Calculated properties

Within GW (G₀W₀@PBE), Al4Sb3As [P-43m] is found to have a computed direct gap Eg,dir of 1.453 eV.
Within WC, PdNiSi2 [P21/m] (+0.75% biaxial strain in the (001) plane) is found to have an average volume per atom of 14 A^3/atom.
stannite-type Cu2CoSnSe4 (-1.2% biaxial strain in the (110) plane) was studied in GGA-PBEsol, where its DOS near EF (about ±0.2 eV) equals 0.516 states/eV per atom, its spin polarisation near the Fermi level equals -37.47 %, its maximum local spin moment equals 1.725 μB, its E_strained − E_unstrained equals 2.174 meV per atom and its ⟨σ∥⟩ (tension positive) equals -1.144 GPa.
YTiCoNi [Pmc21] (on the lattice of YScCoNi) was studied in PW91, where its DOS near EF (about ±0.2 eV) equals 1.089 states/eV per atom.
CeOTe [F-43m, cubic] was studied in GGA-PBE (remark: without LO-TO splitting), where its maximum zone-center phonon frequency (no LO-TO splitting) equals 176 cm⁻¹.
Within SevenNet-l3i5 (machine-learned potential), Al2PSb [R-3m] is found to have a formation energy of -0.1 eV/atom.
Within GGA-PBE, HfVSi4 [Amm2, orthorhombic] (at 5 GPa) is found to have a longest center-to-vertex distance in the V coordination polyhedron of 2.687 angstrom and a relative volume change of -3.442 %.
Within GGA-PBE, WMo2 [Fmmm, orthorhombic] is found to have a longest center-to-vertex distance in the W coordination polyhedron of 2.748 angstrom.
Within GW (G₀W₀@PBE), LaYO3 [P3m1, trigonal] (+1.5% uniaxial strain along [0001]) is found to have a computed direct gap Eg,dir of 6.186 eV.
TiVSi2 [R-3m, rhombohedral] was studied in GGA-PBE, where its DOS near EF (about ±0.2 eV) equals 0.673 states/eV per atom and its average Fermi velocity equals 2.784 10⁵ m/s.
Within GGA-PBE, PtPd5Si3 [Amm2, orthorhombic] (+2.25% uniaxial strain along [001]) is found to have a DOS near EF (about ±0.2 eV) of 0.205 states/eV per atom, an E_strained − E_unstrained of 1.902 meV per atom and a longitudinal stress in uniaxial tension (+) or compression (−) of 1.871 GPa.
A two-dimensional (2D) nanosheet of W2MoS6 (+4.8% uniaxial strain along a shortest lattice vector) was studied in GGA-PBE, where its ionization energy equals 5.7 eV.
SrCu2O3 [Cmmm, orthorhombic] (at 3 GPa) was studied in r²SCAN, where its unit-cell parameter a equals 3.905 angstrom, its length of lattice vector b equals 11.44 angstrom, its lattice parameter c equals 3.433 angstrom, its ρ equals 5.689 g/cm³, its average nearest-neighbour interatomic distance equals 2.003 angstrom and its d_min(Sr–first shell) equals 2.598 angstrom. As measured, SrCu2O3 (Cmmm) has a = 3.93 Å (290 K, powder X-ray diffraction, on the paper's own axes).
In3Al3N5P [P3m1, trigonal] was studied in PET-MAD-S 1.6 (machine-learned potential), where its lowest q = 0 optical phonon frequency ν_opt (minus sign if imaginary) equals 46.34 cm⁻¹.
Mn3GaN [Pm-3m, cubic] was studied in r²SCAN (remark: doubtful), where its lowest q = 0 optical phonon frequency ν_opt (minus sign if imaginary) equals 146.7 cm⁻¹.
NiAl5 [C2/m] (-3% uniaxial strain along [100]) was studied in EAM (force field), where its E_strained − E_unstrained equals 5.189 meV per atom and its longitudinal stress in uniaxial tension (+) or compression (−) equals -3.696 GPa.
ScInN2 [Cm, monoclinic] was studied in PET-OMAD-S (machine-learned potential), where its formation energy equals -0.9 eV/atom.
Pb3HgTe4 [R3m, rhombohedral] was studied in r2SCAN0, where its computed E_gap equals 1.6 eV.
AgCuSe [Cmcm, orthorhombic] (at 15 GPa) was studied in GGA-PBEsol, where its average volume per atom equals 14 A^3/atom. Experimentally, AgCuSe (Pmmn) at ambient pressure has a volume of 17.57 Å³/atom (diffraction).
Within LDA, Al3PAs2 [I-4m2, tetragonal] is found to have a lowest q = 0 optical phonon frequency ν_opt (minus sign if imaginary) of 92.37 cm⁻¹.
Within GGA-PBE, PdAu3Sn [P3m1] (-1.5% biaxial strain in the (0001) plane) is found to have a computed E_gap of 0.0 eV.
Within SevenNet-l3i5 (machine-learned potential), PbLaAlO4 [I4mm] is found to have a Voigt–Reuss–Hill shear modulus of 46.87 GPa, an E_Hill of 126.4 GPa, a second-order elastic constant C11 of 220.8 GPa, a second-order elastic constant C12 of 94.14 GPa, a second-order elastic constant C13 of 112.7 GPa and a second-order elastic constant C33 of 175.8 GPa.
SbGa3P4 [R3m, rhombohedral] was studied in SevenNet-0 (machine-learned potential), where its formation energy equals -0.2 eV/atom.
BeAu4S6 [R-3m, rhombohedral] was studied in LDA, where its formation energy equals -0.1 eV/atom.